Computed values

## zirconium iridium platinum silicide Zr₂IrPtSi₂ (Pmn2₁, No. 31)
GGA-PBEsol results
cell volume per atom: 15.9 Å3/atom

## Cs2RbCrF6 (Fm-3m)
HSE results
cell volume per atom: 19.8 Å3/atom

## ScTi2Ga4 (I4/mmm)
PET-OMat-S (machine-learned potential) results
cell volume per atom: 17.1 Å3/atom

## BiNSTh₂ (I4̄m2, No. 119)
LAK results
cell volume per atom: 26.6 Å3/atom

## BaIrOS (P2₁/m, No. 11)
GGA-PBEsol results
cell volume per atom: 20.0 Å3/atom

## Mn₃Co₇ intermetallic (P4/mmm, No. 123)
MEAM (force field) results
remark: not the ground state
cell volume per atom: 11.3 Å3/atom

## CaWO4 (I41/a)
GGA-PBEsol results
cell volume per atom: 12.8 Å3/atom
expt.: volume 13.03 Å³/atom (diffraction)

## Ca₃In₃Sn₂ intermetallic (Cmcm, No. 63)
PET-OMat-S (machine-learned potential) results
cell volume per atom: 29.1 Å3/atom

## Cd3HgBeSTe4 (Pm)
GGA-PBEsol results
cell volume per atom: 29.8 Å3/atom

## Ti7Ni6 (R-3m)
GGA-PBEsol results
cell volume per atom: 13.2 Å3/atom

## zirconium tungsten germanide Zr₄WGe₃ (I4/mcm, No. 140)
HSE results
cell volume per atom: 18.3 Å3/atom

## yttrium scandium gallium oxide YSc₅Ga₂O₂ (Amm2, No. 38)
MACE-MPA-0 (machine-learned potential) results
cell volume per atom: 17.6 Å3/atom

## Ag₂HgSeSiTe₃ (Cm, No. 8)
PET-OMat-S (machine-learned potential) results
cell volume per atom: 31.0 Å3/atom

## chromium manganese cobalt silicide CrMnCoSi (F4̄3m, No. 216)
GGA-PBEsol results
remark: doubtful
cell volume per atom: 10.9 Å3/atom

## YHfIr2 (P4/mmm)
vdW-DF2 results
cell volume per atom: 20.3 Å3/atom

## CaHfZrIr₂ intermetallic (I4̄m2, No. 119)
GGA-PBEsol results
cell volume per atom: 21.7 Å3/atom